Calculated properties

At the PBEsol level, Cu<sub>2</sub>HgNi (P4/mmm) shows a density of 12.15 g/cm³, a mean NN distance of 2.632 Å, a length of lattice vector a of 3.722 Å, a c-axis lattice parameter of 3.810 Å and an average distance from the Hg site to its 12 nearest neighbors of 2.653 Å.

According to PBEsol, cubic BAs (F-43m) (+3.6% uniaxial strain along [111]) (remark: without LO-TO splitting) has a highest phonon wavenumber at q = 0 (without LO–TO splitting) of 684 cm-1. When unstrained BAs (zinc blende, F-43m) is measured, the highest zone-centre phonon is 698 cm⁻¹ (single crystal, 294 K, Raman spectroscopy).